Computed values

Task: estimate the PBE result for a (110)-oriented surface of ZnTe (zinc telluride) (t_film = 6.4 Å).
Answer: ionization energy 5.04 eV
As measured, it has an ionisation energy of 5.75 eV ((110) face).

Q: What does PBEsol give for a (11-20)-oriented AlIn2NP2 surface (space group P3m1, trigonal) (t_film = 7.7 Å)?
A: The ionization energy is 5.38 eV.

Task: estimate the r2SCAN result for a (11-20)-oriented surface of indium gallium aluminum phosphide In2Ga2AlP5 (space group R3m, rhombohedral) (t_film = 6.0 Å).
Answer: ionization energy 5.60 eV

Q: What does PBE give for a (100)-oriented surface of Ta2O5 (tantalum pentoxide) (space group Pmmn, orthorhombic) (t_film = 7.7 Å)?
A: The ionization energy is 6.42 eV.

Q: What does PBEsol give for a (111)-oriented surface of CaCl2 (calcium chloride) (space group Fm-3m, cubic) (t_film = 7.6 Å)?
A: The ionization energy is 7.34 eV.

Q: What does BLYP give for the (001) surface of rock-salt SnSe (space group Fm-3m) (15.0 Å film)?
A: The ionization energy is 3.75 eV.
In experiments on SnSe (orthorhombic (GeS-type, Pnma)), the ionisation energy is 4.92 eV ((100) face, XPS secondary cut-off).

Q: What does PBE give for a (001)-oriented surface of indium scandium aluminum oxide InScAl2O6 (space group P21/c, monoclinic) (t_film = 7.7 Å)?
A: The ionization energy is 5.95 eV.

Task: estimate the PBE result for a (110)-oriented B1 lead sulfide surface (t_film = 4.2 Å).
Answer: ionization energy 4.83 eV
In experiments on PbS (Fm-3m), the ionisation energy is 5 eV (photoemission threshold).

Task: estimate the r²SCAN+rVV10 result for a two-dimensional structure of 3R-molybdenum diselenide (N = 2 layers) (remark: doubtful).
Answer: ionization energy 5.29 eV

Task: estimate the PBE+rVV10L result for a two-dimensional structure of GaIn5Se5Te (remark: doubtful).
Answer: ionization energy 5.60 eV

Task: estimate the LDA result for a two-dimensional structure of SSeW (space group P-3m1, trigonal) (N = 3 layers) (remark: doubtful).
Answer: ionization energy 5.39 eV

Task: estimate the PBEsol result for a (11-20)-oriented PbSeSnTe surface (space group R3m, rhombohedral) (t_film = 4.4 Å).
Answer: ionization energy 4.66 eV

Q: What does PBEsol give for a (100)-oriented O4SbV surface (space group I-4m2, tetragonal) (t_film = 3.9 Å)?
A: The ionization energy is 6.81 eV.

Q: What does MS2 give for Al on the Hg site in a sheet of HgSO4 (mercuric sulfate) (sublattice concentration 1/4) (remark: doubtful)?
A: The ionization energy is 6.53 eV.

Q: What does PBE give for the (11-20) surface of Si2GeSn (space group R3m) (8.2 Å film, hydrogen-capped)?
A: The ionization energy is 4.61 eV.

Q: What does r²SCAN+D3(BJ)-ATM give for a sheet of Bi3Sb3Se4Te5 (space group Cm) (2 layers) (remark: doubtful)?
A: The ionization energy is 5.01 eV.

Task: estimate the r²SCAN+rVV10 result for a (100)-oriented surface of ThOSe (thorium oxyselenide) (space group P4/nmm, tetragonal) (t_film = 10.0 Å).
Answer: ionization energy 4.54 eV

Q: What does rSCAN give for a (001)-oriented N5Sb3 surface (space group Cmcm, orthorhombic) (t_film = 15.6 Å)?
A: The ionization energy is 6.02 eV.

Q: What does PBE+D3(BJ) give for a (100)-oriented ordered Si0.5Ge0.5O2 surface (space group P-421m, tetragonal) (t_film = 8.7 Å)?
A: The ionization energy is 8.34 eV.

Q: What does HSE06@PBE give for the (11-20) surface of Cs2O (space group R-3m) (6.4 Å film)?
A: The ionization energy is 3.30 eV.

Q: What does PBEsol give for a (11-20)-oriented GaInNSb surface (space group P3m1, trigonal) (t_film = 7.7 Å)?
A: The ionization energy is 4.55 eV.

Task: estimate the HSE06@PBE result for a (0001)-oriented alpha-gallium oxide surface (space group R-3c, rhombohedral) (t_film = 9.0 Å).
Answer: ionization energy 8.27 eV

Task: estimate the HSE06@PBE result for a (0001)-oriented alpha-quartz silica surface (t_film = 9.1 Å).
Answer: ionization energy 9.75 eV
Experiment gives SiO2 (amorphous) an ionisation energy of 9.4 eV.

Task: estimate the PBE result for a (110) slab of MgSiN2 (magnesium silicon nitride) (film thickness ~10 Å, plane indexed on the ordered lattice, Hg replacing the outermost Mg atoms).
Answer: ionization energy 5.57 eV